Calculated properties

K2PtCl3F (space group Amm2) was studied in HSE, where its calculated energy band gap equals 3.32 eV.
Cu2GeS3 (space group #36) was studied in r²SCAN, where its calculated energy band gap equals 0.70 eV. When Cu2GeS3 (Cc) is measured, the band gap is 1.59 eV (exciton photoluminescence).
Li2Te (space group #129) was studied in HSEsol, where its calculated smallest direct band-gap energy Eg,dir equals 3.07 eV, its crystal density equals 3.77 g/cm3 and its energy above the convex hull of competing phases equals 51 meV atom⁻¹. In experiments on Li2Te (fluorite, Fm-3m), the density is 3.39 g/cm³ (X-ray).
Within r²SCAN, Cd3P2 (space group #164) (spin-unpolarized) is found to have a formation energy per atom of -0.06 eV atom⁻¹. In the lab, Cd3P2 (P42/nmc) shows a formation enthalpy of -100.9 kJ/mol (298 K).
Ca5Fe3O12 (space group #1) was studied in r²SCAN (remark: the magnetic order is undecided), where its maximum local magnetic moment equals 2.87 μB, its magnetization equals 0.00 T, its magnitude of the spin polarization at the Fermi level equals 0.0 % and its ferromagnetic stabilization energy relative to the lowest competing magnetic order equals 0.0 meV per magnetic atom.
Within GGA-PBE, SrLu2O4 (space group #63) is found to have a crystal density of 8.24 g/cm3, an energy above the convex hull of competing phases of 27 meV atom⁻¹ and an E_coh of 6.48 eV atom⁻¹.
Within GGA-PBE, VAlB (space group #63) is found to have a modulus of rigidity (G) of 133.6 GPa and an elastic modulus of 319 GPa.
Within an independent-particle absorption spectrum (r²SCAN, shifted to HSE06's gap), SrCaF4 (space group #166) (gap: HSE06, wavelength: 589, thickness: 500) is found to have a calculated energy of the absorption threshold above the fundamental gap of 0.21 eV, a polarization anisotropy of the absorption onset of 0.09 eV, an abs. coeff. (589 nm) of 0.00 per μm, a photovoltaic efficiency limit for an absorber thickness of 500 nm of 0.0 %, a 589 nm refractive index of 1.47 and a birefringence at 589 nm of 0.002.
Ca6Ti6GeF40 (space group #12) was studied in HSE, where its calculated smallest direct band-gap energy Eg,dir equals 6.64 eV and its crystal density equals 2.32 g/cm3.
Sr3Sc2O5Cl2 (space group #139) was studied in r²SCAN, where its formation energy per atom equals -3.37 eV atom⁻¹.
Co8H (space group #164) (double counting: fixed, kelvin: 1200) was studied in PBEsol+DMFT at 1200 K with a fixed double counting, where its magnetic-ion character at the poorer band edge in DMFT, set to 0 if gapless or if a wide band determines the gap equals 0.0 %.
Within r²SCAN+rVV10, TlAgTe (space group #166) is found to have a cell volume per atom of 29.4 A^3/atom. Experiment gives TlAgTe (Pnma) a volume of 27.63 Å³/atom (diffraction).
NH4VHCl2 (space group #11) was studied in r²SCAN, where its maximum local magnetic moment equals 1.82 μB, its magnetization equals 0.00 T and its ferromagnetic stabilization energy relative to the lowest competing magnetic order equals -250 meV per magnetic atom.
Within PBEsol against the same mixture, Sr3Ta5O15 (space group #123) (compare: mixture) is found to have a PBEsol decomposition energy ΔE_decomp (compound minus competing-phase mixture) of 12 meV atom⁻¹.
V4C2N (space group #12) (spin-unpolarized) was studied in r²SCAN, where its cell volume per atom equals 9.8 A^3/atom.
SrTc2O8 (space group #164) (spin-unpolarized) was studied in GGA-PBE, where its crystal density equals 2.73 g/cm3 and its E_coh equals 5.56 eV atom⁻¹.